{"compound": "SnSiGe8C2", "space_group": "Cm", "system": "-0.8% biaxial strain in the (010) plane", "method": "GGA-PBE", "density of states within about 0.4 eV of the Fermi level [states/eV per atom]": 0.095}
{"compound": "BKN2Na2", "space_group": "I4/mmm", "method": "PET-OMAD-S (machine-learned potential)", "formation energy [eV per atom]": -0.5}
{"compound": "C6Cr2Ta3Ti", "space_group": "P3", "method": "SevenNet-0 (machine-learned potential)", "volume [Å³ per atom]": 11}
{"compound": "HfO8Si2Zr", "space_group": "I-4m2", "method": "HSE06@PBE", "computed band gap [eV]": 7.0}
{"compound": "AsNa3Se3", "space_group": "P213", "system": "+2.4% biaxial strain in the (001) plane", "method": "LDA", "computed smallest direct gap [eV]": 1.899}
{"compound": "BiS3Sb", "space_group": "R3m", "system": "-3% uniaxial strain along [1-100]", "method": "PBE+D3(BJ)", "volume [Å³ per atom]": 24}
{"compound": "Ga2In2SSe3", "space_group": "P3m1", "system": "+2% biaxial strain in the (0001) plane, other dimensions held", "method": "GGA-PBEsol", "hole mass (harmonic mean over directions) [m_e]": 0.368}
{"compound": "MoO4W", "space_group": "Cmmm", "method": "PET-OMAD-S (machine-learned potential)", "bulk modulus [GPa]": 277}
{"compound": "AlCu2InS4", "space_group": "P-3m1", "method": "r²SCAN", "mean electron effective mass [electron masses]": 0.35}
{"compound": "LaYTa2O8", "space_group": "P2", "system": "+1.5% shear strain between [010] and [100]", "method": "MACE-MPA-0 (machine-learned potential)", "energy relative to the unstrained cell [meV/atom]": 0.539, "shear stress [GPa]": 0.857}
{"compound": "BaLa2O6Ti", "space_group": "R32", "system": "at 2 GPa", "method": "LDA", "volume [Å³ per atom]": 16}
{"compound": "AgCoGd4O8", "space_group": "Cmmm", "method": "PBE+U", "volume [Å³ per atom]": 14}
{"compound": "CrTiHfN3", "space_group": "Imm2", "system": "-1% biaxial strain in the (001) plane", "method": "rSCAN", "net magnetic moment [μB per atom]": 0.4}
{"compound": "β-GaSe", "space_group": "P63/mmc", "system": "+1.2% biaxial strain in the (0001) plane", "method": "PBE+D3(BJ)", "strain normal to the (0001) plane [%]": -0.670}
{"compound": "AlGa2LuO6", "space_group": "Cm", "system": "+1.5% biaxial strain in the (001) plane", "method": "GGA-PBE", "lattice constant a [Å]": 12.91, "lattice constant b [Å]": 3.205, "lattice constant c [Å]": 5.918, "density [g/cm³]": 6.088, "mean distance to the nearest neighbour [Å]": 1.877, "shortest distance from O to its first shell of neighbours [Å]": 1.763}
{"compound": "CuFe", "space_group": "P-6m2", "method": "EAM (force field)", "lowest optical phonon at the zone centre (negative if imaginary) [cm⁻¹]": 88.07}
{"compound": "GaInTe2", "system": "two-dimensional crystal", "method": "HSE06@PBE", "remark": "doubtful", "ionization potential [eV]": 5.7}
{"compound": "Br6Cd2Sn", "system": "two-dimensional crystal, on the lattice of Mg2SnBr6", "method": "PBE+D3(BJ)", "electron affinity [eV]": 3.8}
{"compound": "zinc-blende ZnS", "space_group": "F-43m", "method": "r²SCAN", "remark": "doubtful: it includes the strain energy of another functional's geometry", "formation energy [eV per atom]": -1.0, "experiment": "formation enthalpy -203 kJ/mol (β)"}
{"compound": "Ba2SnPbO6", "space_group": "P4/mmm", "method": "WC", "remark": "doubtful", "density of states within about 0.2 eV of the Fermi level [states/eV per atom]": 0.078}
{"compound": "Pb2HfTiO6", "space_group": "Pmm2", "method": "GGA-PBEsol", "density [g/cm³]": 9.189, "mean distance to the nearest neighbour [Å]": 2.041, "lattice constant a [Å]": 4.015, "lattice constant b [Å]": 7.935, "lattice constant c [Å]": 4.179}
{"compound": "Al2SSe", "space_group": "Pmn21", "method": "r2SCAN+D3(BJ)", "computed smallest direct gap [eV]": 2.158}
{"compound": "A-type Y2O3", "space_group": "P-3m1", "method": "MACE-MPA-0 (machine-learned potential)", "shear modulus (Hill average) [GPa]": 46.86, "Young's modulus (Hill average) [GPa]": 126.7, "energy relative to the Ia-3 structure [meV/atom]": 68.43, "Poisson's ratio (Hill average)": 0.352, "longitudinal speed of sound in a polycrystal [km/s]": 6.164, "transverse speed of sound in a polycrystal [km/s]": 2.943, "experiment": "Y2O3 (Ia-3): shear modulus 65 GPa, Young's modulus 174 GPa (ceramic), Poisson's ratio 0.3 (polycrystal, 99.99% dense, ultrasonic pulse-echo), longitudinal speed of sound 6.88 km/s (at room temperature, by a pulse-echo method, on a polycrystal), transverse speed of sound 3.67 km/s (polycrystal, 99.99% dense, ultrasonic pulse-echo)"}
{"compound": "C5Si3Ta3", "space_group": "Cm", "method": "PET-OMat-S (machine-learned potential)", "lowest optical phonon at the zone centre (negative if imaginary) [cm⁻¹]": 98.31}
{"compound": "LiAu", "space_group": "Pm-3m", "system": "on the lattice of LiHg", "method": "r²SCAN", "remark": "doubtful", "mean Fermi velocity [10⁵ m/s]": 11.47}
{"compound": "cubic TiS2", "space_group": "Fd-3m", "method": "r²SCAN", "volume [Å³ per atom]": 20, "experiment": "TiS2 (C2/m): volume 39.12 Å³/atom (diffraction)"}
{"compound": "AlInN2", "space_group": "Cm", "method": "AM05", "computed band gap [eV]": 1.2, "experiment": "Al0.5In0.5N (alloy, wurtzite, P63mc): optical gap 2.56 eV (film, sputtered on sapphire, degenerate n-type 10^20-10^21 cm-3, Burstein-Moss shifted)"}
{"compound": "WRe", "space_group": "Cmmm", "system": "+1% biaxial strain in the (100) plane", "method": "EAM (force field)", "energy relative to the unstrained cell [meV/atom]": 3.865, "mean in-plane stress, positive in tension [GPa]": 4.083}
{"compound": "SSeZn2", "space_group": "P3m1", "system": "+2% uniaxial strain along [11-20]", "method": "GGA-PBE", "lattice constant a [Å]": 3.945, "lattice constant c [Å]": 6.461, "density [g/cm³]": 4.548, "mean distance to the nearest neighbour [Å]": 2.392, "shortest distance from Zn to its first shell of neighbours [Å]": 2.362, "longest distance from Zn to its first shell of neighbours [Å]": 2.490}
{"compound": "BrOV", "system": "two-dimensional crystal, +1.5% biaxial strain in its plane", "method": "BLYP", "density of states within about 0.2 eV of the Fermi level [states/eV per atom]": 0.836, "spin polarisation near the Fermi level [%]": 100, "largest spin moment on one atom [μB]": 1.877}
{"compound": "BaCO3", "space_group": "P63/mmc", "method": "LDA", "density [g/cm³]": 5.034, "mean distance to the nearest neighbour [Å]": 1.571, "lattice constant a [Å]": 5.359, "lattice constant c [Å]": 5.235, "shortest distance from Ba to another atom [Å]": 2.692, "experiment": "BaCO3 (witherite, Pnma): density 4.3 g/cm³"}
{"compound": "AsScSeTe2", "space_group": "R3m", "method": "r2SCAN0", "computed band gap [eV]": 0.9}